Computed values

Compound  Symmetry  System  lab value  Theory  Computed band gap [eV]
CaSnO3  R-3  (10-11) surface, 18.2 Å film  bulk CaSnO3 (R-3): band gap 4.4 eV (powder, optical absorption)  LDA  2.16